Compound; Space group; Case; experiment; Theory; Remark; Result
trigonal NbMo3Se4Te4; P3m1; I_{Te} center (site 2 of 4), 6.25% I; -; BEEF-vdW; -; average DOS within approximately ±0.4 eV of the Fermi level 0.271 states/eV per atom
orthorhombic IrPtB4; Pmm2; -; -; vdW-DF3-opt1; -; average DOS within approximately ±0.4 eV of the Fermi level 0.329 states/eV per atom
FePdPt3; Cm; -; -; hybrid DFT (HSE06); -; "average DOS within approximately ±0.4 eV of the Fermi level 0.573 states/eV per atom; spin polarisation near the Fermi level -50.83 %; maximum atom-resolved spin moment 3.769 μ_B; mixing energy relative to FePt4 and FePd4 in the I4/m structure -4.376 meV/atom"
orthorhombic ZrNb2C3; Immm; neutral V_{C} center (site 1 of 2), 30-atom cell; -; r²SCAN+SOC; -; average DOS within approximately ±0.4 eV of the Fermi level 0.301 states/eV per atom
hexagonal SrMg6Zn4; P-6m2; -; -; hybrid DFT (HSE06); -; average DOS within approximately ±0.4 eV of the Fermi level 0.320 states/eV per atom
tetragonal Co3Pd; I4/mmm; -; -; hybrid DFT (HSE06); doubtful: it relaxed to a cell whose proportions differ from the given one's by over 8%; "average DOS within approximately ±0.4 eV of the Fermi level 0.444 states/eV per atom; spin polarisation near the Fermi level -57.51 %; maximum atom-resolved spin moment 2.181 μ_B"
monoclinic Ti2Nb6GaB7; Cm; close pair; -; DFT (PBEsol); -; "average DOS within approximately ±0.4 eV of the Fermi level 0.314 states/eV per atom; defect pairing energy (negative when pairing is favourable) 0.223 eV"
hexagonal HfZrMoN3; P-6m2; -; -; vdW-DF-cx; -; average DOS within approximately ±0.4 eV of the Fermi level 0.547 states/eV per atom
monoclinic InB4Sb5; Cm; Si_{B} center (site 2 of 2), 1 in 12; -; hybrid DFT (HSE06); -; average DOS within approximately ±0.4 eV of the Fermi level 0.147 states/eV per atom
Ge2BiInTe5; P3m1; neutral Ge-on-In antisite, 36-atom cell; -; rVV10; -; average DOS within approximately ±0.4 eV of the Fermi level 0.295 states/eV per atom
monoclinic Zr2Ta4C5Si; Pm; Mn_{Ta} center (6-fold site), 1 in 8; -; DFT (PBEsol); -; "average DOS within approximately ±0.4 eV of the Fermi level 0.370 states/eV per atom; spin polarisation near the Fermi level 5.65 %; total spin magnetic moment of the cell 2.212 μ_B; maximum atom-resolved spin moment 2.268 μ_B"
Nb2V3Al; R-3m; neutral Nb vacancy, 24-atom cell; -; DFT-LDA; -; average DOS within approximately ±0.4 eV of the Fermi level 1.111 states/eV per atom
La5Pd2Au; I4/mcm; -; -; DFT (PBEsol); -; average DOS within approximately ±0.4 eV of the Fermi level 1.119 states/eV per atom
2H-TaS2; P63/mmc; Bi_{Ta} center, 12.5% Bi; -; HSE06+D3(BJ); doubtful: the cells may differ in a second way, such as a distortion that only some of them made, so their differences needn't come from the stated change; average DOS within approximately ±0.4 eV of the Fermi level 0.333 states/eV per atom
trigonal Ta5WAl2C4; P-3m1; neutral C_{Al} center, 48-atom cell; -; DFT (PBEsol); -; average DOS within approximately ±0.4 eV of the Fermi level 0.310 states/eV per atom
tetragonal HfGaAl2; I4/mmm; neutral V_{Hf} center, 36-atom cell; -; hybrid DFT (HSE06); -; average DOS within approximately ±0.4 eV of the Fermi level 0.277 states/eV per atom
trigonal YPt2Al3; P-3m1; Sn_{Al} center, 1 in 27; -; TM; -; average DOS within approximately ±0.4 eV of the Fermi level 0.377 states/eV per atom
tetragonal Zn2AlTe4; P-42m; Cd_{Al} center, 1 in 4; -; DFT (r2SCAN); -; average DOS within approximately ±0.4 eV of the Fermi level 0.592 states/eV per atom
tetragonal RbO8; P4/mmm; neutral Li_{i} center, 36-atom cell; -; optB88-vdW; -; average DOS within approximately ±0.4 eV of the Fermi level 0.487 states/eV per atom
hexagonal Hf4AuGeN2; P-6m2; neutral V_{Au} center, 32-atom cell; -; WC; -; average DOS within approximately ±0.4 eV of the Fermi level 0.434 states/eV per atom
Bi2Te3-type In2Te3; R-3m; Ta substituting for In, 12.5% Ta; -; MS1; -; average DOS within approximately ±0.4 eV of the Fermi level 0.285 states/eV per atom
tetragonal Sr2CuFeO3S; P4/nmm; -; ordered moment 3.42 μB (for Fe, 1.5 K, neutron powder diffraction); DFT (r2SCAN); -; "average DOS within approximately ±0.4 eV of the Fermi level 0.118 states/eV per atom; spin polarisation near the Fermi level -46.09 %; maximum atom-resolved spin moment 3.786 μ_B"
TaMo2ReSe8; Pmm2; -; -; rVV10; -; "average DOS within approximately ±0.4 eV of the Fermi level 0.469 states/eV per atom; spin polarisation near the Fermi level 2.35 %; maximum atom-resolved spin moment 0.138 μ_B"
Nb3B4; C2/m; -; -; r²SCAN+rVV10; -; average DOS within approximately ±0.4 eV of the Fermi level 0.286 states/eV per atom
Zr5Sb3S; P63/mcm; Pb substituting for Sb, 1 in 12; -; N12; -; average DOS within approximately ±0.4 eV of the Fermi level 0.548 states/eV per atom
cubic Pd6Cu2B; Fm-3m; Li_{Pd} center, 1 in 24; -; DFT (r2SCAN); doubtful; average DOS within approximately ±0.4 eV of the Fermi level 0.457 states/eV per atom
monoclinic SnIr2O6; C2/m; -; -; rev-vdW-DF2; -; average DOS within approximately ±0.4 eV of the Fermi level 0.588 states/eV per atom
SnSi5CGe5; Pmm2; neutral Si vacancy (site 2 of 5), 48-atom cell; -; DFT (r2SCAN); -; average DOS within approximately ±0.4 eV of the Fermi level 0.180 states/eV per atom
rhombohedral ZrNi3S3; R-3; -; -; DFT (r2SCAN); -; "average DOS within approximately ±0.4 eV of the Fermi level 0.579 states/eV per atom; spin polarisation near the Fermi level -29.67 %; maximum atom-resolved spin moment 0.430 μ_B"
tetragonal Ba2Cu3BiO6; P4/mmm; -; -; DFT (PBEsol); -; "average DOS within approximately ±0.4 eV of the Fermi level 0.463 states/eV per atom; modulus of rigidity (Hill average) 39.07 GPa; VRH-averaged elastic modulus E 103.2 GPa; C11 193.7 GPa; C12 97.03 GPa; C13 51.52 GPa"
rhombohedral Ca2LaN2; R-3m; neutral La_{Ca} center, 35-atom cell; -; DFT-LDA; -; average DOS within approximately ±0.4 eV of the Fermi level 0.275 states/eV per atom
D022 TaAl3; I4/mmm; Ag substituting for Al (site 1 of 2), 1 in 27; -; r²SCAN+rVV10; -; average DOS within approximately ±0.4 eV of the Fermi level 0.225 states/eV per atom